Calculated properties

| compound | symmetry | system | functional | remark | result | experiment |
|---|---|---|---|---|---|---|
| Ti4Cr | I4/m | on the lattice of V4Cr | r2SCAN meta-GGA | - | min. optical phonon freq. at Γ (imag. as negative) 75.18 1/cm | - |
| K2PdH2 | I4/mmm | - | HSE06 hybrid DFT | - | computed band gap 1.6 eV | - |
| AuTeH | P-1, triclinic | - | rVV10 | - | ΔHf 0.0 eV/atom | - |
| AuCuIn2Te4 | I-4, tetragonal | - | PET-OMAD-S (machine-learned potential) | - | bulk elastic modulus 48 GPa | - |
| K2AlH5 | P4/mmm, tetragonal | - | DFT (PBEsol) | - | ΔHf -0.3 eV/atom | - |
| Ba2TaVN6 | Amm2, orthorhombic | - | HSE06 hybrid DFT | - | conduction-band effective mass 0.73 m0 | - |
| Pb2MgSnTe4 | P2/m, monoclinic | - | PET-OMAD-S (machine-learned potential) | - | ΔHf -0.5 eV/atom | - |
| Hf3NbCN3 | Amm2, orthorhombic | - | DFT (PBEsol) | - | V/N 11 Å^3/atom | - |
| Sn6SiO8 | F-43m | - | r2SCAN+rVV10 | - | computed band gap 1.6 eV | - |
| ilmenite-type zinc metasilicate | R-3, rhombohedral | - | WC | doubtful: it includes the strain energy of another functional's geometry | ΔHf -2.2 eV/atom | ZnSiO3 (phase not stated): formation enthalpy -306.95 kcal/mol, or -2.6621 eV/atom (298 K) |
| ordered SnS0.25Te0.75 | R-3m, rhombohedral | constrained to the Pb4STe3 lattice | HSE06 hybrid DFT | - | computed Eg (direct) 0.373 eV | - |
| BaCo2F6 | P-31m | +2.4% uniaxial strain along [11-20], other dimensions held | r2SCAN meta-GGA | - | magnetic moment per atom 0.7 μ_B/atom | - |
| Cd5Ag | P-6m2 | - | r2SCAN meta-GGA | - | V/N 20 Å^3/atom | - |
| Co2PdSn4 | R-3m, rhombohedral | - | DFT (PBEsol) | - | C33 188.9 GPa; C44 76.11 GPa; Poisson's ratio (Voigt–Reuss–Hill average) 0.316; vL (polycrystal) 4.587 km s⁻¹; speed of sound (shear waves, polycrystal) 2.379 km s⁻¹; θD^el 299.8 K | - |
| Cd3ZnS2Te2 | P3m1, trigonal | under an applied pressure of 3 GPa | DFT (PBEsol) | without LO-TO splitting | highest-frequency Γ mode without LO–TO splitting 322 1/cm | - |
| CsAg2Cl3 | Immm, orthorhombic | constrained to the RbAg2Cl3 lattice | HSE06 hybrid DFT | - | computed band gap 3.0 eV | - |
| ScAgGa | Imm2 | - | optB86b-vdW | - | mean density of states in a window of roughly ±0.4 eV centred on EF 0.591 states/eV per atom | - |
| ZnCd3SSe2Te | Cm | - | HSE06 hybrid DFT | - | E_mix (ref. Zn4SSe2Te and Cd4SSe2Te, both Cm) 13.67 meV per atom | - |
| MgAg2SnSe4 | I-4, tetragonal | - | HSE06 hybrid DFT | doubtful: it includes the strain energy of another functional's geometry | ΔHf -0.6 eV/atom | - |
| CsRb2Au3Sb2 | R-3m, rhombohedral | - | DFT-LDA | - | ΔHf -0.4 eV/atom | - |
| LaLuFe2O6 | R32, rhombohedral | - | HSE12s | - | largest local magnetic moment (spin contribution) 4.284 μB | - |
| discandium trisulfide | R-3c, rhombohedral | (11-20)-plane biaxial strain: -0.8% | DFT-LDA | - | ΔE vs. the undeformed cell 0.979 meV per atom; avg. in-plane stress (+ = tension) -0.987 GPa | - |
| MgTeO4 | I-4, tetragonal | constrained to the MgSeO4 lattice | AM05 | - | computed band gap 3.3 eV | - |
| Y3CuO6 | P2/m, monoclinic | - | r2SCAN+D3(BJ) | - | orientationally averaged electronic relative permittivity εr,∞ 5.157; polarization-averaged long-wavelength refractive index 2.271 | - |
| YHOSe | P21/m | - | MACE-MPA-0+D3(BJ) (machine-learned potential) | - | V/N 17 Å^3/atom | - |
| YPdZnGe2 | I-4m2, tetragonal | - | r2SCAN meta-GGA | - | unit-cell parameter a 4.095 Å; unit-cell parameter c 10.71 Å; density ρ 7.504 g/cm^3; ⟨dNN⟩ 2.605 Å | - |
| HfPt2Ga | P63/mmc | on the lattice of TiPt2Ga | HSE06 hybrid DFT | without LO-TO splitting | highest-frequency Γ mode without LO–TO splitting 254 1/cm | - |
| K2CaMgAs2 | P-4m2, tetragonal | - | r2SCAN meta-GGA | - | ΔHf -0.9 eV/atom | - |
| TlMgRhI6 | P312, trigonal | - | DFT (PBEsol) | - | orientationally averaged effective hole mass (harmonic average) 2.551 m0; Hill-averaged shear modulus GH 7.43 GPa; VRH Young's modulus 19.53 GPa; C11 35.23 GPa; C12 17.53 GPa | - |
| AgCdAlSe3 | Cm | - | r2SCAN+D3(BJ)-ATM | doubtful | orientationally averaged effective hole mass (harmonic average) 0.886 m0 | - |
| AgGaSnO4 | I-4 | on the lattice of AgScSnO4 | r2SCAN+D3(BJ) | doubtful | orientationally averaged electronic relative permittivity εr,∞ 3.718; polarization-averaged long-wavelength refractive index 1.928 | - |
| SrNbNO2 | P4mm, tetragonal | shear strain of +4.5% between the [100] and [001] directions | HSEsol | - | computed Eg (direct) 3.304 eV | unstrained SrNbNO2 (perovskite, I4/mcm): band gap 1.8 eV (powder, UV-vis diffuse reflectance spectroscopy) |